Calculations on InSb (+3% (001) biaxial strain) with r2SCAN meta-GGA (remark: doubtful: differences from other cells or methods may come from unequal k-meshes, smearings or other settings; without LO-TO splitting) yield a top zone-centre optical mode of 168 cm^-1. In experiments on unstrained InSb (zinc blende, F-43m), the highest zone-centre phonon is 180 cm⁻¹ (Raman spectroscopy).
With GGA-PBE, we obtain for CuGaW2O8 (P2) a mean atomic volume of 11 A^3/atom.